First-principles data

As1 Nb1 P1 Ta1 (space group Pmm2), +1.5% equibiaxial strain in (001) / r2SCAN / V/N: 16.9 Å³/atom
rutile zinc fluoride / PBE+U / V/N: 11.6 Å³/atom [measured: volume = 11.56 Å³/atom (293 K, diffraction)]
B2 HfRu, -2% equibiaxial strain in (110) / MACE-MPA-0 (machine-learned potential) / V/N: 16.7 Å³/atom [measured: unstrained HfRu (Pm-3m): volume = 16.77 Å³/atom (diffraction)]
Nb-Ru-Co-Al compound NbRuCoAl (space group P4mm), under uniaxial strain of +2% in the [001] direction / PBEsol / V/N: 13.7 Å³/atom